Within optB88-vdW, SnPb₂SSe₂ (#164) is found to have a calculated E_gap of 0.34 eV.
GaAl₃AsSb₃ (#160) was studied in r²SCAN, where its calculated E_gap equals 0.61 eV.
ThSe₂Cl₂ (#12) (-1.5% isotropic strain within the (001) plane) was studied in r²SCAN+rVV10, where its calculated E_gap equals 1.34 eV.
ordered BaIn₀.₅Al₁.₅ (#8) was studied in HSE, where its calculated E_gap equals 0.00 eV.
In experiments on LaScO3 (Pnma), the band gap is 6.0 eV (onset of optical conductivity). perovskite LaScO₃ was studied in GW (G0W0@r²SCAN), where its calculated E_gap equals 6.67 eV.
Th₂N₂Se (#164) (+2% axial strain along [11̄00] at fixed cross-section) was studied in r²SCAN, where its calculated E_gap equals 1.74 eV.
In the lab, unstrained FePd3 (Pm-3m) shows a band gap of 0 eV (a metal, no gap). Within HSE, L12 FePd3 (Pm-3m) (+1.5% biaxial strain in the (110) plane) is found to have a calculated E_gap of 0.00 eV.
Ru₃AuAl₄ (#47) was studied in HSEsol, where its calculated E_gap equals 0.00 eV.
Within HSE, NaAg2Cl3 (I4/mmm) is found to have a calculated E_gap of 2.89 eV.
ordered InSe₀.₅S₀.₅ (#31) was studied in HSE, where its calculated E_gap equals 1.91 eV.
MoN₂ (#187) (-1% isotropic strain within the (0001) plane) was studied in B1WC, where its calculated E_gap equals 1.92 eV.
Within r²SCAN0, Ga2AlP3 (P3m1) (+2% biaxial strain in the (0001) plane) is found to have a calculated E_gap of 3.00 eV.
Within HSE, Cu₂Al (#139) (in the Au₂Al lattice) is found to have a calculated E_gap of 0.00 eV.
In the lab, unstrained ZrS3 (monoclinic, P21/m) shows an optical gap of 2.17 eV (single crystal, optical transmission). ZrS₃ (#11) ([010] axis strained uniaxially by -3%) was studied in HSE06+D3(BJ), where its calculated E_gap equals 1.48 eV.
PTaO₄ (#38) was studied in HSE, where its calculated E_gap equals 2.75 eV.
Within HSE, SrCaSnO4 (Pmc21) is found to have a calculated E_gap of 4.38 eV.
SrNiF₆ (#148) (in the CaNiF₆ lattice) was studied in evGW0@r²SCAN, where its calculated E_gap equals 6.21 eV.
In experiments on Gd2O2S (P-3m1), the optical gap is 4.6 eV (roughly, at an unstated temperature). hexagonal Gd2O2S (P-3m1) was studied in r²SCAN, where its calculated E_gap equals 2.97 eV.
Within M06-SX, ordered SrS₀.₅Te₀.₅ (#166) is found to have a calculated E_gap of 2.38 eV.
Within HSE, Na₃Tl₂InO₆ (#12) is found to have a calculated E_gap of 2.23 eV.
Within r²SCAN0, ordered Hg₀.₅Zn₀.₅Se (#160) is found to have a calculated E_gap of 1.46 eV.
PbHg₂S₃ (#9) was studied in GGA-PBEsol (remark: doubtful: the cell's symmetry or starting geometry may have kept it from a lower structure), where its calculated E_gap equals 0.97 eV.
SnSiO4 (Pmn21) was studied in DD-RSH-CAM, where its calculated E_gap equals 5.70 eV.
Within BEEF-vdW, AuGaSe₂ (#115) (in the AgGaSe₂ lattice) is found to have a calculated E_gap of 0.00 eV.